crystal, space group, system, method, volume per atom [Å³ per atom], experiment
CaYSe2, P4/mmm, -, LDA, 23.1, -
CdZnSSe, Pmm2, under biaxial strain of +2.4% in the (001) plane, optB86b-vdW, 24.5, -
FeCoNi2, P4/mmm, under biaxial strain of -2% in the (001) plane, MEAM (force field), 11.0, -
In2Te3, R-3c, -, PBEsol, 31.9, In2Te3 (F-43m): volume 35.18 Å³/atom (diffraction)
MgSbSe2I, C2/m, +1.6% uniaxial deformation along [100], MACE-MPA-0 (machine-learned potential), 29.2, -
PdAuZn, I4mm, -, LAK, 16.5, -
ZrTiV4Mo6, C2/m, -, r2SCAN, 15.2, -
Ta2Pb, I4/mmm, -, r2SCAN+SOC, 19.7, -
AuCd-type NbPt, -, -, optB86b-vdW, 16.2, -
TaAlPt3, Cmcm, -, r2SCAN+SOC, 15.7, -
Al2GaB2P5, Cm, +4.5% uniaxial deformation along [010], PET-OMAD-S (machine-learned potential), 16.8, -
HfTaGe, P4/nmm, -, PBEsol, 17.9, -
Sn7Pb, P-43m, -, PET-MAD-S 1.6 (machine-learned potential), 36.4, -
BaPtInSn2, Imm2, -, vdW-DF3-opt1, 26.6, -
CsHO, Cmc21, -, r2SCAN+D3(BJ)+SOC, 18.1, -
YSc2AlN4, Pmmm, -, LDA, 11.0, -